Calculations on La substituting for Zr in BaSrHfZrO6 (space group P4/mmm) (1 in 4) with PBEsol yield an a of 4.173 Å, a lattice parameter c of 16.93 Å, an avg. dopant–NN distance (6 neighbors) of 2.256 Å and a relative change in mean atomic volume of 3.656 %.

With PBEsol, we obtain for cubic CaTiO₃ (space group Pm3̄m, no. 221) an a of 3.841 Å, a volumetric mass density of 3.983 g cm⁻³, a nearest-neighbor distance averaged over all atoms of 2.080 Å and an avg. distance from Ca to its 12 NNs of 2.716 Å. As measured, CaTiO3 (Pm-3m) has a = 3.85 Å (cubic perovskite, pseudocubic). As measured, CaTiO3 (orthorhombic, Pnma) has a density of 4.1 g/cm³.

With r2SCAN, we obtain for TaW₂Si₆ (space group C2/m, no. 12) an a of 8.542 Å, a b-axis lattice constant of 3.221 Å and a lattice parameter c of 9.707 Å.

Calculations on K₄CdP₂ (space group R3̄m, no. 166) with r2SCAN yield an a of 5.682 Å and a lattice parameter c of 27.10 Å. In experiments on it, a = 5.681 Å (single crystal, single-crystal X-ray diffraction).

Calculations on ordered Ge₀.₄Si₀.₆ (space group C2/m, no. 12) with PBE yield an a of 13.09 Å, a b-axis lattice constant of 3.947 Å, a lattice parameter c of 9.668 Å, a volumetric mass density of 3.506 g cm⁻³, a nearest-neighbor distance averaged over all atoms of 2.396 Å and a cell angle beta (conventional cell) of 119.5 deg.

Calculations on a substitutional boron impurity at the carbon site in Hf₄C₃N (space group Pm3̄m, no. 221) (1 of 12 replaced) with PBE yield an a of 4.629 Å, an avg. dopant–NN distance (6 neighbors) of 2.339 Å and a relative change in mean atomic volume of 0.656 %.

With rev-vdW-DF2, we obtain for a substitutional arsenic impurity at the tellurium site (next to 6 Ge) in Sc₂Ge₂Te₅ (space group P3̄m1, no. 164) (1 of 20 replaced) an a of 4.138 Å, an avg. dopant–NN distance (6 neighbors) of 2.761 Å and a relative change in mean atomic volume of -1.853 %.

Calculations on B-phase VO₂ with PBE yield an a of 12.00 Å, a b-axis lattice constant of 3.714 Å, a lattice parameter c of 6.433 Å, a volumetric mass density of 4.019 g cm⁻³, a nearest-neighbor distance averaged over all atoms of 1.811 Å and a cell angle beta (conventional cell) of 107.0 deg. As measured, it has a = 12.093, b = 3.702, c = 6.433 Å (on the paper's own axes) and a density of 4.05 g/cm³ (VO2(B)).